DFT results

[r2SCAN] hexagonal SrPdAg4 intermetallic in P-6m2: crystal density = 8.313 g/cc, ⟨d_NN⟩ = 2.870 angstrom, cell parameter a = 5.613 angstrom, lattice constant c = 4.580 angstrom, average distance from the Ag site to its first coordination shell = 2.807 angstrom
[PBEsol] cubic zirconium gallium antimonide (Zr6GaSb) in Pm-3: V/N = 21 Å³/atom
[OFR2] ZrSi2-type HfGe2, (001) plane strained biaxially by +1.5%: V/N = 18 Å³/atom; vs experiment: unstrained HfGe2 (Cmcm): volume = 18.03 Å³/atom (diffraction)
[HISS] orthorhombic BaAs2InS4 in I222, using the BaAu2InS4 cell parameters: computed E_g = 0.0 eV
[HSE06] hexagonal BN in P-6m2: computed lowest direct bandgap = 5.876 eV; vs experiment: BN (hexagonal (layered), P63/mmc): smallest direct gap = 6.42 eV (film, 300 K, photocurrent excitation spectroscopy)
[GAM] monoclinic AgIn2NiBiSb in C2, at a pressure of 4 GPa: electronic density of states near the Fermi level (within about 0.2 eV) = 0.484 states/eV per atom
[revTPSS] cubic zirconium manganese oxide (Zr3MnO) in Pm-3m: ΔH_f = -1.0 eV per atom
[SCAN] rhombohedral Mo2Cr3Fe intermetallic in R-3m, at a pressure of 12 GPa: electronic density of states near the Fermi level (within about 0.2 eV) = 1.241 states/eV per atom
[WC] trigonal lanthanum hafnium niobium oxide (LaHfNbO6) in P-31c (remark: doubtful: it includes the strain energy of another functional's geometry): ΔH_f = -3.3 eV per atom
[r2SCAN] cubic rubidium calcium zinc fluoride (Rb2CaZnF6) in Fm-3m: lattice thermal conductivity at 300 K, averaged over x, y and z = 2.009 W/mK, κ_l,avg (300 K, no isotope scattering) = 2.015 W/mK
[HSE06] K3AuO2 in Ibam: ΔH_f = -0.9 eV per atom
[vdW-DF-cx] trigonal ordered GaAs0.25Sb0.75 in P3m1, using the In4AsSb3 cell parameters: computed E_g = 0.0 eV; vs experiment: unstrained GaAs0.25Sb0.75 (alloy, F-43m): band gap = 0.68 eV (polycrystal, 300 K, optical)
[HSE06] Ti3IrPdIn3 in P-6: ΔH_f = -0.6 eV per atom
[LMBJ] tetragonal ordered Mg0.25Zn0.75O in P-4m2: computed E_g = 3.2 eV; vs experiment: Mg0.25Zn0.75O (alloy, P63mc): band gap = 3.83 eV (film, optical absorption)
[PBEsol] monoclinic TlSbF6 in C2/m, (001) plane strained biaxially by +0.5% (remark: without LO-TO splitting): highest phonon wavenumber at q = 0 (without LO–TO splitting) = 611 1/cm
[r²SCAN+SOC] Ca4Zn in I4/mmm: V/N = 35 Å³/atom
[r2SCAN] wurtzite CdO, optimized starting from the Cmc2_1 phase: computed E_g = 0.2 eV; vs experiment: CdO (Fm-3m): optical gap = 2.3 eV (undoped)
[optPBE-vdW] KNaBa2Br6 in R3, +0.75% biaxial strain in the (0001) plane: V/N = 40 Å³/atom
[HSE06] rhombohedral HgCd2S2Se in R3m: frequency of the lowest Γ-point optical mode (negative values denote imaginary frequencies) = 29.11 1/cm
[r²SCAN+D3(BJ)-ATM] tetragonal Li2AcBSe4 in I-42m: ΔH_f = -1.4 eV per atom
[vdW-DF-cx] YZrP2 in C2/m: electronic density of states near the Fermi level (within about 0.4 eV) = 0.380 states/eV per atom
[r2SCAN] Mn2CdGe in I4mm (remark: doubtful: the cells may be in different spin or electronic states, so their differences needn't come from the stated change): ΔH_f = 0.4 eV per atom
[PBEsol] hexagonal LiZrNO in P-6m2: ΔH_f = -2.1 eV per atom
[HSE06] stannite Cu2ZnSnS4: computed E_g = 1.3 eV
[PET-OMat-S (machine-learned potential)] B20 NiSi, +2.4% [111] uniaxial strain, lateral dimensions fixed (remark: without LO-TO splitting): highest phonon wavenumber at q = 0 (without LO–TO splitting) = 355 1/cm; vs experiment: NiSi (Pnma): highest zone-centre phonon = 398 cm⁻¹ (film, Raman scattering at room temperature)
[PET-OMAD-S (machine-learned potential)] rock-salt HfC in Fm-3m, +1% biaxial strain in the (111) plane (remark: without LO-TO splitting): highest phonon wavenumber at q = 0 (without LO–TO splitting) = 385 1/cm
[vdW-DF-cx] rhombohedral strontium copper germanide (Sr2Cu3Ge) in R-3m: electronic density of states near the Fermi level (within about 0.2 eV) = 0.462 states/eV per atom
[PBEsol] Ba3SnTi2O9 in P-3m1: elastic stiffness c33 = 319.5 GPa, elastic stiffness c44 = 104.5 GPa, VRH Poisson's ratio = 0.239, longitudinal wave velocity of the polycrystalline aggregate = 6.911 km/s, transverse elastic wave velocity in the polycrystal = 4.049 km/s, Debye temperature derived from elastic moduli = 568.6 K
[r²SCAN+D3(BJ)] monoclinic InSbSeTe2 in Cm: V/N = 30 Å³/atom
[r2SCAN] orthorhombic BaMg2Cu2 intermetallic in Fmmm: electronic density of states near the Fermi level (within about 0.4 eV) = 0.539 states/eV per atom
[PBEsol] orthorhombic HgCdSSe in Pmm2: arithmetic mean of the Voigt and Reuss shear moduli = 15.23 GPa, Young's modulus (Voigt–Reuss–Hill average) = 41.90 GPa, VRH Poisson's ratio = 0.375, longitudinal wave velocity of the polycrystalline aggregate = 3.412 km/s, transverse elastic wave velocity in the polycrystal = 1.524 km/s, Debye temperature derived from elastic moduli = 171.0 K
[HSE06] trigonal Cd3ZnS2Te2 in P3m1: cell parameter a = 4.323 angstrom, lattice constant c = 14.17 angstrom, crystal density = 5.226 g/cc, ⟨d_NN⟩ = 2.551 angstrom, shortest Te–neighbor distance in the first coordination shell = 2.661 angstrom, largest Te–ligand distance in the first coordination shell = 2.842 angstrom